Calculated properties

formula & space group & system & functional & result & expt. \\
\hline
NaBaCu2Sb2 & P-3m1 & spin-orbit: if heavy & the Boltzmann equation for a metal (r2SCAN, scaled by Ziman's formula, with PBEsol's spin-orbit correction) & phonon-limited resistivity at 77 K by Ziman's formula in r2SCAN, with any correction for spin-orbit coupling 4.57 μΩ cm & - \\
SmHgW2O8 & #2 & - & r2SCAN+rVV10 & shear modulus 26 GPa; Young's modulus 66 GPa & - \\
MgTi4B4N3 & P-3m1 & - & r²SCAN & net moment 0.00 μB per atom & - \\
Al2SiO5 & #155 & - & HSE & theoretical band gap 7.62 eV & Al2SiO5 (Pnma): band gap 9.1 eV (single crystal, XPS valence edge plus core-level electron energy loss onset) \\
NbAl5 & R-3c & - & r²SCAN & theoretical band gap 0.00 eV & - \\
Pd3S & #63 & - & r²SCAN & volume 15.8 Å³ per atom & - \\
Ba3TeO6 (barium orthotellurate) & #14 & - & an optimally tuned hybrid with spin-orbit coupling & theoretical band gap 5.92 eV & - \\
Nb6C5H & #12 & - & isotropic Eliashberg theory in r2SCAN & superconducting temperature by isotropic Eliashberg theory in r2SCAN 10.4 K & - \\
ReOs2Al3Ge2 & #99 & - & r²SCAN & net moment 0.00 μB per atom & - \\
ZrN & P63/mmc & wavelength: 800, thickness: 10 & PBEsol, for the best-conducting or the mean polarisation & photon energy at which transitions between bands give an ε2 of 1 for the best-conducting or the mean polarisation 1.82 eV & - \\
Fe5CoB2(100) & #31 & - & r²SCAN & surface energy 2.80 J/m² & - \\
Mo2SiO8 & #5 & - & vdW-DF3-opt2 & net moment 0.00 μB per atom & - \\
CoAuO2 & #33 & - & r2SCAN+U & density 7.73 g/cm³; energy above competing phases 297 meV/atom & - \\
Sr3Ti2Si(BO3)6 & #2 & - & DD-RSH-CAM with spin-orbit coupling & theoretical band gap 7.17 eV & - \\
CuGaSi2P4 & #121 & - & HSE06+D3 & net moment 0.00 μB per atom & - \\
BaCO3 & Pmmn & - & HSE & theoretical least direct gap 6.52 eV; theoretical band gap with spin-orbit coupling 6.46 eV; density 4.85 g/cm³; energy above competing phases 76 meV/atom & BaCO3 (witherite, Pnma): density 4.29 g/cm³ \\